Measurements on Cl3 Cs1 Ni1 (P63/mmc) find an ordered moment of 1.1 μB (for Ni, neutron diffraction). With PBEsol, we obtain for Cl3 Cs1 Ni1 in P6<sub>3</sub>/mmc, No. 194 a largest single-site spin moment (m<sub>max</sub>) of 1.414 Bohr magnetons. With r2SCAN, we obtain for the point defect Sb<sub>Si</sub> in willemite-II Si<sub>3</sub>N<sub>4</sub> in I-43d, No. 220 (1-in-12 replacement) a largest single-site spin moment (m<sub>max</sub>) of 0.193 Bohr magnetons. Calculations on the point defect F<sub>O</sub> (site 1 of 10) in O10 Ta3 V1 in Pm, No. 6 (x_F = 10%) with PBEsol (remark: doubtful) yield a largest single-site spin moment (m<sub>max</sub>) of 0.570 Bohr magnetons. With PBEsol, we obtain for Gd1 La1 O3 in P3m1, No. 156 a largest single-site spin moment (m<sub>max</sub>) of 6.779 Bohr magnetons. With r2SCAN, we obtain for ZrRuO4 in Cmmm a largest single-site spin moment (m<sub>max</sub>) of 1.149 Bohr magnetons. Calculations on Ni1 O4 Sb2 in P4<sub>2</sub>/mbc, No. 135 with PBEsol+U (remark: not the ground state) yield a largest single-site spin moment (m<sub>max</sub>) of 1.797 Bohr magnetons. Calculations on Ba1 Mn1 O6 Sn1 Sr1 in P3m1, No. 156 with HSE06 yield a largest single-site spin moment (m<sub>max</sub>) of 3.038 Bohr magnetons. Calculations on Al substituting for Si (6-fold site) in SnGe3Si2N8 in R3m (1 in 4) with mBJ yield a largest single-site spin moment (m<sub>max</sub>) of 0.105 Bohr magnetons. With PBE+D3(BJ)+U, we obtain for a neutral Mg vacancy in Mg3ZnO4 in Pm-3m (32-atom cell) a largest single-site spin moment (m<sub>max</sub>) of 0.131 Bohr magnetons. With PBEsol, we obtain for a (010)-oriented Cr1 F2 surface in P2<sub>1</sub>/c, No. 14 (slab thickness = 4.6 Å) a largest single-site spin moment (m<sub>max</sub>) of 3.010 Bohr magnetons. With PBEsol, we obtain for the neutral point defect V<sub>Y</sub> in Ge1 O7 Si1 Y2 in Cm, No. 8 (33-atom supercell) a largest single-site spin moment (m<sub>max</sub>) of 0.420 Bohr magnetons. With r2SCAN, we obtain for ilmenite-type MnSnO<sub>3</sub> a largest single-site spin moment (m<sub>max</sub>) of 4.156 Bohr magnetons. When Co3 O4 (spinel, Fd-3m) is measured, the ordered moment is 3.4 μB (for Co, neutron diffraction). With SCAN, we obtain for Co3 O4 in I4<sub>1</sub>/amd, No. 141 a largest single-site spin moment (m<sub>max</sub>) of 2.551 Bohr magnetons. When Mn1 O3 Ti1 (R3c) is measured, the ordered moment is 3.9 μB (for Mn, 2 K, neutron diffraction). With r2SCAN, we obtain for Mn1 O3 Ti1 in R3c, No. 161 (remark: not the ground state) a largest single-site spin moment (m<sub>max</sub>) of 4.097 Bohr magnetons. Calculations on Ca3 Mn1 O4 in C2/m, No. 12 with PBEsol yield a largest single-site spin moment (m<sub>max</sub>) of 4.171 Bohr magnetons. With PBEsol+U, we obtain for Hf1 O4 V1 in Pmn2<sub>1</sub>, No. 31 a largest single-site spin moment (m<sub>max</sub>) of 1.060 Bohr magnetons.